Within DFT-PBEsol, L12 MnPt3 in #221 is found to have a near-Fermi-level density of states (DOS, window half-width ≈ 0.2 eV) of 0.815 states/eV per atom, an average Fermi velocity of 4.066 10⁵ m/s, a spin polarisation near the Fermi level of 29.48 % and a maximum local spin moment of 3.695 μB. Measurements on MnPt3 (Pm-3m) find an ordered moment of 3.6 μB (Cu3Au type, for Mn, 77 K, atomically ordered).

Within PET-OMAD-S (machine-learned potential), an ultrathin sheet of monoclinic AlTaTe4 in #10 (1 ML) (remark: doubtful: it includes the strain energy of another functional's geometry) is found to have an E_f of -0.2 eV per atom.

Sc2TaNbO8 in Cm was studied in DFT-PBE, where its average volume per atom equals 13 Å3/atom.

Within DFT-PBE, the (10-10) surface of hcp Sc in P63/mmc (11.4 Å film) is found to have a computed energy band gap of 0.0 eV. As measured, bulk Sc (P63/mmc) has a band gap of 0 eV (a metal, no gap).

monoclinic InGaAl2N4 in #8 was studied in r2SCAN+D4 (remark: doubtful: it includes the strain energy of another functional's geometry), where its E_f equals -1.0 eV per atom.

orthorhombic CuAgCr2Ti2S8 in #44 was studied in DFT-PBEsol, where its maximum local spin moment equals 2.702 μB and its alloy formation enthalpy from the Imma parent compounds CuCrTiS4 and AgCrTiS4 equals 4.728 meV per atom.

A (110) thin film of zinc tin antimonide (ZnSnSb2) (≈9 Å thick, Sb → As substitution at the outermost Sb sites) was studied in DFT-r2SCAN, where its EA equals 4.5 eV.

The (11-20) surface of In2Al3P3As2 in R3m (4.0 Å film) was studied in DFT-PBEsol, where its mean NN distance equals 2.368 Å, its height difference between the highest and lowest nuclei in the film equals 2.607 Å and its closest atom–atom distance equals 2.296 Å.

The H_i^× defect in β-silicon nitride (Si-rich limit, 42-atom supercell) was studied in MACE-MPA-0 (machine-learned potential), where its ΔEf equals 0.3 eV.

Within PBE+D3(BJ), orthorhombic Ti2N2ClBr in #25 is found to have an average volume per atom of 17 Å3/atom.

triclinic H5As2PO10 in #2 was studied in r2SCAN+D3(BJ), where its E_f equals -1.3 eV per atom.

Within DFT-PBE, BeCo2O3 in Imm2 (remark: doubtful) is found to have a computed energy gap between occupied and unoccupied states of 0.336 eV.

Within DFT-PBE, rhombohedral GeSiCSn(11-20) surface in #160 (d_slab = 3.7 Å) (remark: doubtful: it includes the strain energy of another functional's geometry) is found to have a surface formation energy of 0.9 J/m².

Within DFT-r2SCAN, rhombohedral aluminum carbide(11-20) surface (d_slab = 8.4 Å) is found to have a computed energy band gap of 1.2 eV. Experiment gives bulk Al4C3 (R-3m) a band gap of 3.0 eV (approximate value).

Within PET-MAD-S 1.6 (machine-learned potential), the (111) surface plane of cubic tungsten (W) in #223 (d_slab = 5.5 Å) is found to have a surface formation energy of 3.9 J/m². As measured, W (Im-3m) has a mean surface energy of 2.9 J/m².

The Ge_Si defect (next to 2 Pd, 5 Si, 2 Ti and 3 Zr) in monoclinic Zr2TiPdSi4 in #6 (doped with 25% germanium) was studied in AM05, where its near-Fermi-level density of states (DOS, window half-width ≈ 0.4 eV) equals 0.449 states/eV per atom.